formula & symmetry & system & theory & remark & result & experiment \\
\hline
SnSi2O6 & C2 & +1.5% biaxial strain in the (001) plane & rigid-ion Morse (force field) & - & strain energy per atom 1.176 meV atom⁻¹; mean in-plane stress (negative in compression) 0.846 GPa & - \\
HfTi$_2$TaO$_8$ & Cmmm, #65 & - & GGA-PBEsol & - & largest on-site spin moment 0.371 μ_B & - \\
cubic perovskite strontium tin oxide & - & at 16 GPa & WC & - & mean atomic volume 12.5 Å³/atom & SrSnO3 (Pnma) at ambient pressure: volume = 13.07 Å³/atom (diffraction) \\
MnNiAs2 & P-3m1 & - & optB88-vdW & not the ground state & magnetic moment per atom 0.59 μB/atom & - \\